{"formula": "Hg2CdSeTe2", "sg": "P3m1", "xc": "WC", "atomic volume [Å3/atom]": 32.8}
{"formula": "MgIn2SiO6", "sg": "R-3", "xc": "MACE-MPA-0 (machine-learned potential)", "atomic volume [Å3/atom]": 10.6}
{"formula": "PtCu5Al4", "sg": "P3m1", "case": "-2.4% isotropic strain within the (0001) plane", "xc": "r2SCAN+D3(BJ)-ATM+SOC", "density of states within about 0.2 eV of the Fermi energy [states/eV per atom]": 0.293}
{"formula": "InHO", "sg": "P-1", "xc": "r2SCAN+D3(BJ)", "Voigt–Reuss–Hill shear modulus [GPa]": 15.00, "polycrystalline Young's modulus (Hill) [GPa]": 39.23, "Voigt-Reuss-Hill Poisson ratio ν_VRH": 0.307}
{"formula": "Mg3WO6", "sg": "R3", "xc": "B1WC", "theoretical direct gap Eg,dir [eV]": 4.958}
{"formula": "Cr2B3", "sg": "Cmcm", "xc": "r2SCAN", "atomic volume [Å3/atom]": 7.7, "experimental value": "volume 8.10 Å³/atom (diffraction)"}
{"formula": "rock-salt PbTe", "sg": "Fm-3m", "case": "sheared by +2.4% between the [110] and [001] axes", "xc": "PET-OMat-S (machine-learned potential)", "total energy per atom referenced to zero strain [meV atom⁻¹]": 0.617, "σ_shear [GPa]": 0.230}
{"formula": "InAl5P2As4", "sg": "Cm", "case": "at the lattice parameters of InAl5P2Sb4", "xc": "evGW@r2SCAN", "theoretical band gap Eg [eV]": 1.49}
{"formula": "NbAu4", "sg": "I4/m", "xc": "PET-OMat-S (machine-learned potential)", "remark": "without LO-TO splitting", "highest phonon wavenumber at q = 0 (without LO–TO splitting) [cm^-1]": 150}
{"formula": "YGa3", "sg": "Pm-3m", "xc": "r2SCAN", "heat of formation [eV atom⁻¹]": -0.55}
{"formula": "Co2Te", "sg": "Cmcm", "xc": "HSE06+D3(BJ)", "largest single-site spin moment (m_max) [Bohr magnetons]": 1.896}
{"formula": "AgHg2GaSe2S2", "sg": "P1", "case": "at the lattice parameters of AgHg2InSe2S2", "xc": "r2SCAN", "average distance from each atom to its closest neighbor [Å]": 2.474, "average distance from the Ga site to its 4 nearest neighbors [Å]": 2.396}
{"formula": "ordered HgSn0.5Si0.5As2", "sg": "Fmm2", "xc": "PET-OMAD-S (machine-learned potential)", "atomic volume [Å3/atom]": 26.0}
{"formula": "Co2N", "sg": "Pnnm", "xc": "MACE-MPA-0 (machine-learned potential)", "heat of formation [eV atom⁻¹]": 0.04}
{"formula": "GaAlN2", "sg": "Cm", "case": "-2.4% biaxial strain in the (001) plane, other dimensions held", "xc": "r2SCAN", "theoretical band gap Eg [eV]": 3.79}
{"formula": "Pt2Te3", "sg": "R-3m", "xc": "SCAN", "density of states within about 0.2 eV of the Fermi energy [states/eV per atom]": 0.246}
{"formula": "B6NP5", "sg": "Pmm2", "case": "+3% (001) biaxial strain, out-of-plane dimension fixed", "xc": "GFN1-xTB (tight binding)", "directionally averaged hole effective mass (harmonic mean) [m₀]": 0.278, "total energy per atom referenced to zero strain [meV atom⁻¹]": 25.56, "mean biaxial stress (tension positive) [GPa]": 11.75}
{"formula": "Yb2Eu2Bi2O", "sg": "I4/mmm", "case": "+4.5% (001) biaxial strain, out-of-plane dimension fixed", "xc": "r2SCAN", "remark": "doubtful: the average over energy may be far from the value at the Fermi level itself, and can even change the other way", "density of states within about 0.2 eV of the Fermi energy [states/eV per atom]": 0.817}
{"formula": "NiAs-type ScTe", "case": "-0.8% [11-20] uniaxial strain", "xc": "r2SCAN", "remark": "doubtful", "c lattice constant [Å]": 6.958, "experimental value": "unstrained ScTe (NiAs type, P63/mmc): a = 4.12, c = 6.748 Å"}
{"formula": "C4H10O", "sg": "P1", "xc": "r2SCAN+D3(BJ)", "lowest zone-centre optic mode frequency (negative when imaginary) [cm^-1]": 54.94}
{"formula": "SbS", "sg": "P63/mmc", "xc": "HSE06", "density of states within about 0.2 eV of the Fermi energy [states/eV per atom]": 0.410, "average Fermi velocity [10⁵ m/s]": 9.673}
{"formula": "Sc2RuCu", "sg": "Fm-3m", "xc": "r2SCAN", "crystal density [g cm⁻³]": 6.358, "average distance from each atom to its closest neighbor [Å]": 2.784, "a-axis lattice constant [Å]": 6.431, "average distance from the Cu site to its 8 nearest neighbors [Å]": 2.784}
{"formula": "ZnC2N2S2", "sg": "C2/c", "xc": "r2SCAN", "crystal density [g cm⁻³]": 2.422, "average distance from each atom to its closest neighbor [Å]": 1.433, "a-axis lattice constant [Å]": 12.86, "unit-cell edge length b [Å]": 5.352, "c lattice constant [Å]": 7.236, "β (conventional cell) [°]": 91.81}
{"formula": "Mg4Nb2O9", "sg": "P321", "case": "P321-ordered, unlike-pair fraction 50%", "xc": "HSE06", "atomic volume [Å3/atom]": 11.1, "experimental value": "Mg4Nb2O9 (P-3c1): volume 10.79 Å³/atom (diffraction)"}
{"formula": "Cs2HgSe2", "sg": "C2/m", "case": "+2.4% biaxial strain in the (001) plane", "xc": "PBEsol", "total energy per atom referenced to zero strain [meV atom⁻¹]": 3.415, "mean biaxial stress (tension positive) [GPa]": 0.582}
{"formula": "AlTe3", "sg": "Cmcm", "case": "on the lattice of ScTe3", "xc": "rev-vdW-DF2", "average distance from each atom to its closest neighbor [Å]": 2.937, "average distance from the Al site to its 9 nearest neighbors [Å]": 3.280}
{"formula": "Ti10Zn8InGa", "sg": "I4/mmm", "xc": "SG4", "atomic volume [Å3/atom]": 15.3}
{"formula": "Hf2Sn", "sg": "I4/mcm", "xc": "PET-OMAD-S (machine-learned potential)", "atomic volume [Å3/atom]": 21.7}
{"formula": "TiNi3", "sg": "Pmmn", "xc": "LDA", "heat of formation [eV atom⁻¹]": -0.48, "experimental value": "TiNi3 (P63/mmc): formation enthalpy -169 kJ/mol, or -0.437 eV per atom (by direct synthesis calorimetry)"}
{"formula": "MnIn2S2Se2", "sg": "C2", "case": "FM configuration", "xc": "HSE03", "largest single-site spin moment (m_max) [Bohr magnetons]": 4.418}
{"formula": "Au2Si", "sg": "Fm-3m", "xc": "BLYP", "heat of formation [eV atom⁻¹]": 0.15}
{"formula": "InB4P5", "sg": "R3m", "xc": "r2SCAN", "crystal density [g cm⁻³]": 3.637, "average distance from each atom to its closest neighbor [Å]": 2.012, "a-axis lattice constant [Å]": 3.164, "c lattice constant [Å]": 49.43, "average distance from the In site to its 4 nearest neighbors [Å]": 3.039}